r2SCAN+D3(BJ) predicts that gallium oxychloride (P21/m) has a density ρ of 3.689 g/cc, a nearest-neighbor distance averaged over all atoms of 1.957 angstrom, an a-axis lattice constant of 5.583 angstrom, a b-axis length of 3.339 angstrom, a lattice parameter c of 6.367 angstrom and an angle between the a and c axes of the conventional cell of 113.2 deg.

hybrid DFT (HSE06) gives SnInAg2 (Amm2) a calculated E_gap of 0.00 eV.

r2SCANh predicts that In3NP2 (P63mc) has a calculated E_gap of 0.20 eV.

r2SCAN+SOC gives InAg2Pt (I-4m2) a formation energy per atom of -0.19 eV atom⁻¹.

DFT (r2SCAN) gives CdZnMgSe2Te (P1) a shear modulus (VRH average) of 18.81 GPa, a Hill Young's modulus E_H of 50.12 GPa, a Γ-point frequency of the computational cell's topmost phonon branch of 284.9 cm⁻¹, a mixing enthalpy with respect to Cm MgZn2Se2Te and Cm MgCd2Se2Te of 2.017 meV per atom, a polycrystalline Poisson's ratio ν (Hill average) of 0.332 and a longitudinal sound speed in the polycrystalline material of 3.931 km/s.

DFT (r2SCAN) predicts that PtMo4 (R-3m) has a mean density of states in a window of roughly ±0.2 eV centred on E_F of 0.757 states/eV per atom, a Drude plasma energy ħω_p averaged over directions of 4.879 eV, an intraband plasma frequency ω_p (E ∥ ab) of 4.621 eV, an orientation-averaged ρλ product of 10.46 10⁻¹⁶ Ω m², a basal-plane ρλ of 11.14 10⁻¹⁶ Ω m² and a ρλ product along [001] of 9.337 10⁻¹⁶ Ω m².

MACE-MPA-0 (machine-learned potential) predicts that Pd4PtNiMg6 (I4/mmm) (uniaxial strain ∥ [001]: +0.8%) (remark: doubtful: it relaxed to a cell whose proportions differ from the given one's by over 8%; without LO-TO splitting) has an ω_max(Γ) of 281 cm⁻¹.

r2SCAN+D3(BJ) predicts that cadmium chloride (P-3m1) (remark: doubtful: two programs disagree under rev-vdW-DF2) has a lattice parameter c of 5.802 angstrom.

hybrid DFT (HSE06) predicts that HgPb3Se2Te2 (P3m1) has an average electron effective mass of 0.15 m_0.

MVS predicts that CdZnPt8Co2 (I4/mmm) (10 GPa) has a mean density of states in a window of roughly ±0.4 eV centred on E_F of 0.617 states/eV per atom, a degree of spin polarisation around E_F of -46.55 % and a largest atomic spin magnetic moment of 2.220 μB.

DFT (LDA) gives PtTiBa2O6 (Fm-3m) (remark: doubtful) an average electron effective mass of 0.38 m_0.

hybrid DFT (HSE06) predicts that LaInSe2 (Pmn21) has a formation energy per atom of -1.52 eV atom⁻¹.

r2SCANh+SOC gives TiCs2Br5I (I4mm) (+1% (110) biaxial strain) an average volume per atom of 37.2 Å3/atom.

DFT (PBEsol) gives PbGe2Si5 (Cm) a mean density of states in a window of roughly ±0.2 eV centred on E_F of 0.046 states/eV per atom, a shear modulus (VRH average) of 46.40 GPa, a Hill Young's modulus E_H of 114.9 GPa, a polycrystalline Poisson's ratio ν (Hill average) of 0.238, a longitudinal sound speed in the polycrystalline material of 5.470 km/s and an aggregate shear-wave velocity V_S of 3.206 km/s.

DFT (r2SCAN) predicts that AlY3Sb4 (R3m) (remark: doubtful) has a direction-averaged optical dielectric constant of 8.362 and a long-wavelength refractive index n_∞ averaged over polarisation directions of 2.892.

PET-OMAD-S+D3(BJ) (machine-learned potential) gives silicon disulfide (Pna21) an average volume per atom of 20.1 Å3/atom. In experiments on SiS2 (I-42d), the volume is 21.34 Å³/atom (diffraction).